Cu3PBi in Pmm2 by PET-MAD-S 1.6 (machine-learned potential) (remark: doubtful: it relaxed to a cell whose proportions differ from the given one's by over 8%) -> enthalpy of formation 0.14 eV per atom
Cd5Sn in R32, +2% biaxial strain in the (0001) plane, other dimensions held by LDA -> near-Fermi-level density of states (DOS, window half-width ≈ 0.2 eV) 0.415 states/eV per atom
tetragonal strontium hafnium oxide, +4.5% biaxial strain in the (001) plane by PBE -> unit-cell parameter a 6.039 Å, lattice parameter c 8.166 Å, density ρ 7.006 g/cm³, mean distance to the closest neighbouring atom 2.226 Å, shortest O–X distance (X in the first shell) 2.042 Å, d_max from O to its first coordination shell 2.160 Å [experimental value: unstrained SrHfO3 (perovskite): density = 7.74 g/cm³ (from unit-cell volume)]
Ta2Se3 in P2_1/m by PET-MAD-S 1.6 (machine-learned potential) -> atomic volume 20.4 Å³ per atom
orthorhombic disilver sulfate, -3% biaxial strain in the (100) plane, other dimensions held by PBEsol -> calculated electronic band gap 1.18 eV [experimental value: unstrained Ag2SO4 (orthorhombic, Fddd): band gap = 3.86 eV (powder, 300 K, UV-vis-NIR diffuse reflectance)]
Pt3Zn3Sn2 in Pmm2, -1% biaxial strain in the (010) plane by PET-MAD-S 1.6 (machine-learned potential) -> atomic volume 17.1 Å³ per atom
ordered Hf0.5Zr0.5SiO4 in Pmm2, on the lattice of HfZrTi2O8 by PBE+D3(BJ) -> CBM effective mass 0.30 mₑ
LaY3O6 in R3, -0.5% biaxial strain in the (0001) plane by PBEsol -> atomic volume 14.8 Å³ per atom
ordered GaTe0.5Se0.5 in R3m by PBE+D3(BJ) -> enthalpy of formation -0.42 eV per atom
SnGeO4, sheet, +1.6% uniaxial strain along a shortest lattice vector by rSCAN -> CBM depth below vacuum 5.46 eV
YAgOS in R3m by SevenNet-0 (machine-learned potential) (remark: without LO-TO splitting) -> highest phonon wavenumber at q = 0 (without LO–TO splitting) 323 cm-1
Ta in Im-3m by PBE -> near-Fermi-level density of states (DOS, window half-width ≈ 0.2 eV) 1.293 states/eV per atom, average Fermi velocity 6.154 10⁵ m/s
Al2Cu in I4/mmm, -2% uniaxial strain along [100] by PET-MAD-S 1.6 (machine-learned potential) -> atomic volume 14.0 Å³ per atom [experimental value: unstrained Al2Cu (I4/mcm): volume = 14.96 Å³/atom (diffraction)]
ordered Si0.5Ge0.5 in C2/m, +0.75% biaxial strain in the (100) plane by PBEsol (remark: doubtful) -> CBM effective mass 0.28 mₑ
ordered Hf0.25Zr0.5Ti0.25O2 in I-42m by r2SCAN -> atomic volume 11.0 Å³ per atom
Sr2PtTeO6 in I4/m by PBEsol (remark: doubtful: it includes the strain energy of another functional's geometry) -> enthalpy of formation -1.73 eV per atom